Compound	Symmetry	Case	Functional	Computed VBM–CBM gap [eV]	measured
TiSiN2O (010)	No. 9	slab thickness = 8.7 Å	r²SCAN	2.10	-
ZnCdSSe (11-20)	No. 160	slab thickness = 4.1 Å	HSE06@PBE	3.18	Cd0.5Zn0.5S0.5Se0.5 (wurtzite, P63mc): band gap = 2.43 eV (film, 300 K, optical transmission)